First-principles data

* titanium disulfide in P42/mnm: HISS volume 19.3 Å³/atom [expt.: TiS2 (C2/m): volume = 39.12 Å³/atom (diffraction)]
* CoAuAg2 in R3m, in the PtAuAg2 lattice: HSEsol computed energy gap 0.00 eV
* CaPdPtGa2 in I-4m2: optB88-vdW computed energy gap 0.00 eV
* FrInS2 in C2/c: r2SCAN+D3(BJ) ε∞ (isotropic average) 3.776, directionally averaged long-wavelength refractive index 1.943
* AuCdAs in P3m1: HSE06 (remark: doubtful: it relaxed to a cell whose proportions differ from the given one's by over 8%) softest optical mode frequency at q = 0 (negative if unstable) 71.71 1/cm
* TaTiRu3Co3 in P4mm: TM formation energy per atom -0.18 eV per atom
* ZrHfSe2Te2 in P2/m: rev-vdW-DF2 (remark: without LO-TO splitting) highest Γ-point phonon frequency 222 1/cm
* LiTiRhPb in F-43m: PET-OMAD-S+D3(BJ) (machine-learned potential) (remark: without LO-TO splitting) highest Γ-point phonon frequency 400 1/cm
* SrMnGe in P4/nmm, ε_[001] = -1%, uniaxial: WC net spin moment 0.72 μ_B/atom
* BaPt2Zn4 in I4/mmm: LDA electronic DOS in a window of about ±0.2 eV centered on the Fermi energy 0.402 states/eV per atom
* Ta2W2Re in I4mm: PBEsol softest optical mode frequency at q = 0 (negative if unstable) 105.9 1/cm
* VPbO2 in R-3m, ε_[11-20] = -2%, uniaxial: r²SCAN volume 14.5 Å³/atom
* ZrMo2SiC4 in P3m1: HSE06 electronic DOS in a window of about ±0.2 eV centered on the Fermi energy 0.243 states/eV per atom, shear modulus (VRH average) 80.89 GPa, polycrystalline Young's modulus (Hill) 214.9 GPa, single-crystal elastic constant C11 365.2 GPa, single-crystal elastic constant C12 213.7 GPa, single-crystal elastic constant C13 106.8 GPa
* MgCd5S4TeSe in Cm: SevenNet-0 (machine-learned potential) shear modulus (VRH average) 14.17 GPa, polycrystalline Young's modulus (Hill) 38.55 GPa, Γ-point frequency of the computational cell's topmost phonon branch 292.2 1/cm, mixing enthalpy with respect to Cm MgCd5S4Te2 and Cm MgCd5S4Se2 3.497 meV atom⁻¹, polycrystalline Poisson's ratio ν (Hill average) 0.360, polycrystalline longitudinal sound velocity 3.764 km s⁻¹
* ZnCdSn2P3Sb in P1: r²SCAN volume 26.1 Å³/atom
* Al3Ni2 in Immm: r2SCAN+rVV10 computed energy gap 0.00 eV